Simulation summary

Q: What does GGA-PBE give for B1 AlAs?
A: The cell volume per atom is 18.7 Å3/atom.
Experiment gives AlAs (F-43m) a volume of 22.67 Å³/atom (diffraction).

Q: What does GGA-PBEsol give for ZrSi3O8 in P-4m2 (ε_biax = +3% in the (001) plane)?
A: The cell volume per atom is 20.3 Å3/atom.

Task: estimate the PBE+D3(BJ) result for Sb2Se2Te in R-3m (ε_biax = +2% in the (0001) plane).
Answer: cell volume per atom 28.3 Å3/atom
Experiment gives unstrained Sb2Se2Te (R3m) a volume of 28.79 Å³/atom (diffraction).

Q: What does WC give for rhombohedral BaTiO3 in R3m?
A: The cell volume per atom is 12.8 Å3/atom.
Experimentally, it has a volume of 12.83 Å³/atom (diffraction).

Task: estimate the GFN1-xTB (tight binding) result for TaW2MoS8 (tantalum tungsten molybdenum sulfide) in Pmm2.
Answer: cell volume per atom 17.0 Å3/atom

Task: estimate the GGA-PBE result for Co4B3 (cobalt boride) in C2/c.
Answer: cell volume per atom 8.3 Å3/atom

Q: What does PET-OMat-S (machine-learned potential) give for Cr3In2 intermetallic in R-3m?
A: The cell volume per atom is 16.4 Å3/atom.

Task: estimate the GGA-PBEsol result for GaAlP2 (gallium aluminum phosphide) in P3m1.
Answer: cell volume per atom 20.3 Å3/atom

Task: estimate the GFN1-xTB (tight binding) result for InGaN2 (indium gallium nitride) in P3m1.
Answer: cell volume per atom 15.0 Å3/atom

Q: What does r²SCAN give for PbSn3S4 (lead tin sulfide) in R-3m?
A: The cell volume per atom is 24.9 Å3/atom.

Task: estimate the SevenNet-l3i5 (machine-learned potential) result for HgRuP2 (mercury ruthenium phosphide) in R3m (pressure: 1.5 GPa).
Answer: cell volume per atom 20.4 Å3/atom

Task: estimate the PET-OMat-S (machine-learned potential) result for Zr2W2C3 in R3m (+1% biaxial strain in the (0001) plane).
Answer: cell volume per atom 13.0 Å3/atom

Task: estimate the GGA-PBE result for PbCs2GeCl6 in P4/mmm.
Answer: cell volume per atom 34.2 Å3/atom

Task: estimate the GGA-PBEsol result for Al5YN6 (aluminum yttrium nitride) in P4/mmm.
Answer: cell volume per atom 9.6 Å3/atom

Q: What does GGA-PBEsol give for GeSi2 in P-3m1 (ε_biax = +2% in the (0001) plane)?
A: The cell volume per atom is 21.5 Å3/atom.

Q: What does SevenNet-l3i5 (machine-learned potential) give for wurtzite HgTe in P63mc (ε_biax = +1.2% in the (11-20) plane)?
A: The cell volume per atom is 37.5 Å3/atom.
When unstrained HgTe (F-43m) is measured, the volume is 34.01 Å³/atom (diffraction).

Task: estimate the PET-MAD-S 1.6 (machine-learned potential) result for Hg5S3Se2 in R3m.
Answer: cell volume per atom 27.6 Å3/atom

Task: estimate the r²SCAN result for Li3VO4 (lithium vanadium oxide) in Pmn21.
Answer: cell volume per atom 10.5 Å3/atom
Experiment gives Li3VO4 (Pmn21) a volume of 10.65 Å³/atom (diffraction).

Task: estimate the GGA-PBEsol result for ErP2 (erbium phosphide) in P6/mmm.
Answer: cell volume per atom 17.7 Å3/atom

Task: estimate the SevenNet-0 (machine-learned potential) result for Sr2HfO4 (strontium hafnium oxide) in I4/mmm (pressure: 6 GPa).
Answer: cell volume per atom 14.9 Å3/atom

Task: estimate the GGA-PBE result for Ag5PS4Cl2 in Amm2 (ε_biax = -0.8% in the (010) plane).
Answer: cell volume per atom 22.0 Å3/atom
In the lab, unstrained Ag5PS4Cl2 (Amm2) shows a volume of 21.53 Å³/atom (diffraction).

Task: estimate the GGA-PBEsol result for Ti4C3N in R-3m.
Answer: cell volume per atom 9.7 Å3/atom

Q: What does r²SCAN give for body-centered cubic Al?
A: The cell volume per atom is 16.1 Å3/atom.
As measured, Al (Fm-3m) has a volume of 16.41 Å³/atom (diffraction).

Task: estimate the PBE+D3(BJ) result for 1T-TaSe2 in P-3m1.
Answer: cell volume per atom 20.9 Å3/atom
Measurements on TaSe2 (P63/mmc) find a volume of 21.75 Å³/atom (diffraction).

Task: estimate the PET-OMat-S+D3(BJ) (machine-learned potential) result for GaAl7N8 in P3m1 (at 1.5 GPa).
Answer: cell volume per atom 10.5 Å3/atom

Task: estimate the GFN1-xTB (tight binding) result for wurtzite InP in P63mc.
Answer: cell volume per atom 26.7 Å3/atom
Experimentally, InP (F-43m) has a volume of 25.03 Å³/atom (diffraction).

Task: estimate the PBE+D3(BJ) result for MoWS4 (molybdenum tungsten sulfide) in C2/m (ε_biax = +1% in the (100) plane).
Answer: cell volume per atom 17.6 Å3/atom

Q: What does rev-vdW-DF2 give for InB3N4 in Imm2 (pressure: 3 GPa)?
A: The cell volume per atom is 10.5 Å3/atom.

Task: estimate the PET-OMat-S+D3(BJ) (machine-learned potential) result for ZnCd3O4 (zinc cadmium oxide) in P-43m (ε_biax = -1% in the (001) plane).
Answer: cell volume per atom 15.3 Å3/atom

Q: What does rVV10 give for Zr2S3Se in P3m1?
A: The cell volume per atom is 23.8 Å3/atom.

Q: What does PBE+U give for AgNiMnO4 (silver nickel manganese oxide) in Imma?
A: The cell volume per atom is 11.6 Å3/atom.

Task: estimate the PBE+D3(BJ) result for ReSSe in P-6m2.
Answer: cell volume per atom 17.9 Å3/atom